DFT results

With HSEsol, we obtain for TiO$_2$ (P4$_2$/nmc, #137) a calculated direct band gap of 3.974 eV. In experiments on TiO2 (anatase, I41/amd), the smallest direct gap is 3.5 eV. Calculations on Ga$_3$InSe$_3$S (P3m1, #156) (under biaxial strain of +2% in the (0001) plane) with HSE06@PBE yield a calculated direct band gap of 0.931 eV. Calculations on CdI2-type MgBr$_2$ (under biaxial strain of +0.5% in the (0001) plane) with PBE+D3(BJ) yield a calculated direct band gap of 4.308 eV. As measured, unstrained MgBr2 (P-3m1) has a band gap of 8.2 eV. Calculations on TaScSr$_2$O$_6$ (C2/c, #15) ((001)-plane biaxial strain: +1.5%, cell clamped out of plane) with PBE0 yield a calculated direct band gap of 5.788 eV. Calculations on palmierite-type V$_2$Sr$_3$O$_8$ (ε_[0001] = -1.2%, uniaxial) with LDA yield a calculated direct band gap of 3.752 eV. Experiment gives unstrained V2Sr3O8 (R-3m) a band gap of 3.75 eV (powder, UV-vis diffuse reflectance). With PBEsol, we obtain for NbInSr$_2$O$_6$ (P4/mmm, #123) a calculated direct band gap of 1.829 eV. With LDA, we obtain for SeBr$_4$ (P2$_1$2$_1$2$_1$, #19) a calculated direct band gap of 1.377 eV. With HSE06, we obtain for Pb$_2$Cs$_2$Cl$_3$I$_3$ (P$\bar{4}$m2, #115) (at a pressure of 3 GPa) a calculated direct band gap of 2.329 eV.